Calculated properties

Compound & Space group & System & Theory & Computed band-gap energy [eV] & experimental value \\
\hline
orthorhombic Rb2IBrF2 & Cmcm, No. 63 & - & HSEsol & 3.01 & - \\
monoclinic InCdLiSe3 & Cm, No. 8 & (010)-oriented surface, 8.4 Å thick layer & vdW-DF-C09 & 1.87 & - \\
AlLa2Si & - & (110)-cut slab, ≈10-Å-thick layer with the outermost La substituted by Ce, indices in the ordered crystal's lattice basis & DFT (PBEsol) & 0.00 & - \\
Ti2NbGe6 & C222 & (001) surface, 20.2 Å film & HSEsol & 0.00 & - \\
lanarkite (Pb2SO5) & - & - & HSE06 hybrid DFT & 4.30 & - \\
tetragonal W3Si4 & I4/mmm, No. 139 & - & BLYP & 0.00 & - \\
monoclinic ordered CdS0.75Te0.25 & Cm, No. 8 & (010)-oriented surface, 8.5 Å thick layer & HSE06 hybrid DFT & 2.55 & - \\
orthorhombic ordered MgPt2Al0.5Ga1.5 & Fmm2, No. 42 & - & BEEF-vdW & 0.00 & - \\
Ta8Pt & Fmmm & (001) surface, 20.5 Å film & HSE03 & 0.00 & - \\
hexagonal Cu2Nb & P6/mmm, No. 191 & - & LDA (VWN) & 0.00 & - \\
tetragonal Ag4Nb3HfGe8 & I4mm, No. 107 & - & DFT (PBEsol) & 0.00 & - \\
cubic PdBi2 & Fm-3m, No. 225 & (110)-oriented surface, 7.2 Å thick layer & HSE06 hybrid DFT & 0.00 & bulk PdBi2 (C2/m): band gap 0 eV (a metal, no gap) \\
orthorhombic TiScGe4 & Amm2, No. 38 & (010)-oriented surface, 7.5 Å thick layer & DFT (PBEsol) & 0.00 & - \\
tetragonal AlAg8 & I4/mmm, No. 139 & - & r2SCAN meta-GGA & 0.00 & - \\
orthorhombic CoZr2Ge & Pmc21, No. 26 & - & HSE06 hybrid DFT & 0.00 & - \\
orthorhombic Ni5Pt2Mn3 & Pmmm, No. 47 & (110)-oriented surface, 4.2 Å thick layer & HSE03 & 0.00 & - \\
SnTa5 & - & (010)-cut slab, parent-cubic {110} orientation, with a thickness of about 14 Å & DFT (PBEsol) & 0.00 & - \\
tetragonal LaCaS2 & P4/mmm, No. 123 & (110)-oriented surface, 8.6 Å thick layer & DFT (PBEsol) & 0.00 & - \\
cubic AlNiRuMg & F-43m, No. 216 & - & HSE06 hybrid DFT & 0.00 & - \\
monoclinic ordered In0.5GaAl0.5Se3 & C2/c, No. 15 & (001)-oriented surface, 13.0 Å thick layer & r2SCAN meta-GGA & 1.34 & - \\
hexagonal VHf6As2 & P-62m, No. 189 & (10-10)-oriented surface, 19.1 Å thick layer & HSE06 hybrid DFT & 0.00 & - \\
LiYPo2 & R-3m & (11-20) surface, 13.1 Å film & TASK & 1.96 & - \\
monoclinic ScYAsTe & Cm, No. 8 & - & DFT (PBEsol) & 0.00 & - \\
monoclinic Au5Sc & C2/m, No. 12 & (010)-oriented surface, 6.1 Å thick layer & DFT (PBEsol) & 0.00 & - \\